DFT results

compound & space group & system & functional & remark & result & measured \\
\hline
Li$_{3}$BiW$_{4}$O$_{16}$ & P2/c & - & r2SCAN+U & - & formation energy -2.1 eV per atom & - \\
Sr$_{3}$LaAs$_{2}$Te & C2 & - & r2SCAN meta-GGA & - & volume 32 Å³ per atom & - \\
ordered Mg$_{0.125}$Zn$_{0.875}$O & Cm & neutral Zn vacancy (VZn) & r2SCAN meta-GGA & - & change of the net moment by a vacancy 1.98 μB & - \\
ZnSc$_{3}$GaAl$_{2}$O$_{10}$ & C2/c & - & r2SCAN meta-GGA & - & mean surface energy of the equilibrium shape 0.65 J/m²; share of the equilibrium shape on its main form of face 67 %; flatness of the equilibrium shape 3.82; elongation of the equilibrium shape 1.01; sphericity of the equilibrium shape 0.66; formation energy of a 5 nm particle -3.084 eV per atom & - \\
(110) Sc$_{8}$Mg$_{4}$Hf$_{4}$As$_{15}$Te surface & P4mm & - & r2SCAN meta-GGA & - & surface energy 0.7 J/m² & - \\
beta-boron trioxide & Cmc2$_{1}$ & - & PBE0 & - & formation energy -2.5 eV per atom & B2O3 (phase not stated): formation enthalpy -302 kcal/mol (298 K, crystalline) \\
AgInSeS & C2 & - & r2SCAN+rVV10 & - & net magnetic moment 0.0 μB per atom & - \\
LaOBr (lanthanum oxybromide) & P4/nmm & - & an estimate of Ce³⁺'s light (PBEsol ΔSCF and a learned potential's force constants) & - & estimated Stokes shift of Ce³⁺ 0.38 eV; estimated width of each of Ce³⁺'s two emission bands at 300 K 243 meV & - \\
Ba$_{5}$Sn$_{2}$O$_{9}$ & C2 & - & r2SCAN meta-GGA & - & formation energy -2.6 eV per atom & - \\
BaAl$_{2}$Te$_{4}$ & P2/m & - & r2SCAN+rVV10 & - & shear modulus 16 GPa; Young's modulus 40 GPa & - \\
(130) LiMgInTe$_{3}$ surface & C222$_{1}$ & against: water & r2SCAN+rVV10 & - & semilocal ionisation energy 5.88 eV; semilocal electron affinity 3.68 eV & - \\
BaCeO(O$_{2}$)$_{2}$ & Pmmm & - & r2SCAN meta-GGA & - & formation energy -2.4 eV per atom & - \\
(011) Zr$_{36}$Ni$_{11}$BiN$_{12}$ surface & Pm & treated as non-magnetic & r2SCAN meta-GGA & perhaps lowered by a distortion & surface energy 1.5 J/m² & - \\
Ni2VPb & P4/nmm & - & r2SCAN meta-GGA & - & volume 16 Å³ per atom & - \\
Ni2CuAl & I4/mmm & - & RPA on RPBE's orbitals, for r2SCAN's lowest face & - & surface energy by the RPA 2.09 J/m² & - \\
(-111)-oriented MgTiGe3O9 surface & P-1, #2 & - & r2SCAN meta-GGA & - & surface energy 1.2 J/m² & - \\
LiZrTiTaC2S2 & R-3m & - & r2SCAN meta-GGA & - & net magnetic moment 0.0 μB per atom & - \\
Al5Sb3Te3 & I212121 & - & HSE06 hybrid DFT & - & calculated least direct gap 1.92 eV; calculated band gap with spin-orbit coupling 1.64 eV & - \\
Cs$_{2}$Li$_{3}$CuTe$_{3}$ & C2/m & - & HSE06+D3 & - & calculated least direct gap 2.04 eV; calculated band gap with spin-orbit coupling 1.82 eV; density 5.01 g/cm³; energy above competing phases 51 meV/atom & - \\
(0001) BaPb$_{2}$As$_{2}$ surface & R$\bar{3}$m & - & r2SCAN+rVV10 & - & ionization potential 3.7 eV & - \\
Zn2Ti3O8 & P63mc & - & DD-r2SCANH with spin-orbit coupling & - & calculated band gap 4.5 eV & - \\
LiTa$_{4}$Se$_{8}$ & C2/m & - & r2SCAN+rVV10 & - & bulk modulus 53 GPa & - \\
Ru2Si3 & Pbcn & - & r2SCAN meta-GGA & - & density 6.93 g/cm³; energy above competing phases -20 meV/atom; cohesive energy 5.94 eV/atom & density 6.96 g/cm³ (orthorhombic, X-ray density) \\
SbTe$_{2}$F$_{6}$ & P$\bar{1}$ & - & a fit to the RPA's screening (on r2SCAN's bands) & - & inverse range of the screening 1.24 Å⁻¹ & - \\
Nb4CoGa & P4/nbm & - & r2SCAN meta-GGA & the magnetic order is undecided & net magnetic moment 0.2 μB per atom & - \\
(111) ScIrTe surface & F$\bar{4}$3m & - & r2SCAN meta-GGA & - & surface energy 1.3 J/m² & - \\
(001)-oriented RbLi2Bi surface & Pmmn, #59 & - & r2SCAN+rVV10 & - & ionization potential 2.0 eV & - \\
CsGaPo$_{2}$ & I4/mcm & elements: metals & HSE06 hybrid DFT & another defect is cheaper & energy of the cheapest swap of two unlike atoms 3.08 eV & - \\
ZnAlAsS & Cc & - & r2SCAN meta-GGA & - & density 3.91 g/cm³; energy above competing phases 24 meV/atom; cohesive energy 3.49 eV/atom & - \\
Li2HgSnTe4 & I-4, #82 & - & r2SCAN meta-GGA & - & formation energy -0.6 eV per atom & - \\
CaMgPO$_{3}$N & Pnma & - & an estimate of Ce³⁺'s light (PBEsol ΔSCF and a learned potential's force constants) & - & estimated Stokes shift of Ce³⁺ 0.23 eV; estimated width of each of Ce³⁺'s two emission bands at 300 K 204 meV & - \\
(100) NiGeTe surface & P2$_{1}$3 & treated as non-magnetic & r2SCAN meta-GGA & - & work function 4.7 eV & - \\